Calculated properties

- VSiC2 (P63mc), -1.5% uniaxial strain along [1-100]: DFT-PBEsol theoretical band gap 0.00 eV
- hafnium zirconium tin sulfide HfZr2SnS8 (C2/m), same cell size and shape as HfTi2SnS8: DFT-HSE06 theoretical band gap 0.19 eV
- Cs6OI4 (R-3c): HSE06@PBE theoretical band gap 3.23 eV
- Cd3MgZnSeTe4 (C222): HSE06@PBE theoretical band gap 1.66 eV
- tungsten molybdenum silicide W2MoSi6 (C222): DFT-HSE06 theoretical band gap 0.36 eV
- Nb4RuAlC2 (P-3m1): LAK theoretical band gap 0.00 eV
- zinc blende gallium mononitride, +1.2% isotropic strain within the (001) plane: DFT-r2SCAN theoretical band gap 2.03 eV; vs expt.: unstrained GaN (zincblende, F-43m): band gap = 3.3 eV (low temperature)
- lithium tantalum niobium oxide Li2TaNbO6 (R-3), +1.12% [11-20]/[1-100] shear strain: HSE06@PBE (remark: doubtful: the k-points may have missed a band edge, or a crossing of bands) theoretical band gap 4.72 eV
- bulk Janus 3R-MoSSe: GW (G0W0 from PBE) theoretical band gap 0.96 eV; vs expt.: MoSSe (P3m1): band gap = 1.96 eV (film, 1 layer, 13 K, scanning tunnelling spectroscopy)
- GaB3N3P (Pmm2): PBE+D3(BJ) theoretical band gap 1.38 eV
- Mg2SSe (P-4m2), +3.6% equibiaxial strain in (001), other strain components zero: GW (G0W0 from PBEsol) theoretical band gap 3.92 eV
- GeSi2N4 (Pm), -1.6% isotropic strain within the (100) plane: HSE06@PBE theoretical band gap 5.07 eV
- LuGaO3 (P63/mmc), -2.4% uniaxial strain along [1-100]: PBE0@PBE theoretical band gap 5.25 eV
- scandium gallium aluminum nitride ScGa2AlN4 (P-42m): HSEsol theoretical band gap 3.83 eV
- Sn6C5Ge (Cm): DFT-PBE theoretical band gap 0.00 eV
- yttrium indium nitride YInN2 (P3m1): revTPSS theoretical band gap 1.20 eV